Within PBEsol, Mo4Cr5 (space group I4/mmm, tetragonal) is found to have an elastic constant C33 of 486.0 GPa, an elastic constant C44 of 103.0 GPa, a νH of 0.303, a polycrystalline longitudinal sound velocity of 6.956 km/s, a transverse elastic wave velocity in the polycrystal of 3.699 km/s and a θD from the mean sound velocity of 521.6 K.

Within HSE06, TiTa2NbC4 (space group P4/mmm, tetragonal) is found to have a calculated VBM–CBM gap of 0.00 eV.

Ru substituting for Ir (next to 3 Al and 6 Th) in ThIrAl (space group P31m) (1 in 9) was studied in MACE-MPA-0 (machine-learned potential), where its substitutional energy equals 0.85 eV.

A (100)-oriented surface of ordered Rb0.5Li0.5Cl (space group Cmcm, orthorhombic) (6.1 Å film) was studied in HSEsol, where its calculated VBM–CBM gap equals 5.63 eV.

I-site S (S_{I}) in LaFBrI (space group R3m, rhombohedral) (1 in 7) was studied in r2SCAN+D4, where its calculated widest DOS gap near the Fermi level EF equals 2.922 eV and its calculated E_LUMO − E_HOMO equals 0.401 eV.

Bi-site Pb (Pb_{Bi}) in BiCrS3 (space group P-1, triclinic) (1 in 6) was studied in LDA (remark: doubtful: it includes the strain energy of another functional's geometry), where its substitutional energy equals -0.28 eV.

Within r2SCAN, neutral C at an interstitial site (C_{i}) in Ta8Mo (space group I4/mmm, tetragonal) (27-atom cell, from the pure elements) (remark: doubtful) is found to have a defect formation enthalpy ΔHf of -1.09 eV.

ordered Sb2Se2Te0.5S0.5 (space group C2/m, monoclinic) was studied in r2SCAN+D3(BJ), where its bulk modulus B equals 34 GPa.

Within optB88-vdW, the (100) surface of SrPdAl3 (space group I4mm) (10.8 Å film) (remark: doubtful: it includes the strain energy of another functional's geometry) is found to have a surface energy σ of 1.11 J/m².

Within PBEsol, CeRh2Sn2 (space group P4/nmm, tetragonal) is found to have a lattice parameter along the a axis of 4.398 Å, a lattice parameter c of 10.74 Å, a ρ_calc of 9.329 g/cc, a ⟨dNN⟩ of 2.732 Å and a minimum distance between any two atoms of 2.538 Å. Measurements on it find a = 4.472 Å (polycrystal).

In-site Hg (Hg_{In}) (site 1 of 2) in YSc3In2N6 (space group C2, monoclinic) (25% Hg) was studied in r2SCAN+D3(BJ)-ATM, where its calculated widest DOS gap near the Fermi level EF equals 1.577 eV and its calculated E_LUMO − E_HOMO equals 0.158 eV.

The (11-20) surface of Au2Sb (space group P63/mmc) (6.2 Å film) was studied in rev-vdW-DF2, where its electronic DOS in a window of about ±0.2 eV centered on the Fermi energy equals 0.573 states/eV per atom.

Within r2SCAN, a (100)-oriented surface of ordered Mg0.25Cd0.25Zn0.5O (space group I-4m2, tetragonal) (6.6 Å film) is found to have a surface energy σ of 0.73 J/m².

Within PBEsol, ordered PbS0.2Se0.6Te0.2 (space group Cm, monoclinic) is found to have a volume per atom of 28.8 Å^3/atom.

Within HSE06, the (110) surface of Co4Ga3Ge (space group P4/mmm) (10.0 Å film) is found to have a calculated VBM–CBM gap of 0.00 eV.

Pd-site Ni (Ni_{Pd}) (next to 12 Pd) in FePd7 (space group Fmmm, orthorhombic) (1 in 28) was studied in r2SCAN+rVV10, where its electronic DOS in a window of about ±0.4 eV centered on the Fermi energy equals 0.859 states/eV per atom, its spin polarization near the Fermi level equals -37.15 %, its total magnetic moment per cell equals 24.11 Bohr magnetons and its maximum site-projected spin moment equals 3.601 Bohr magnetons.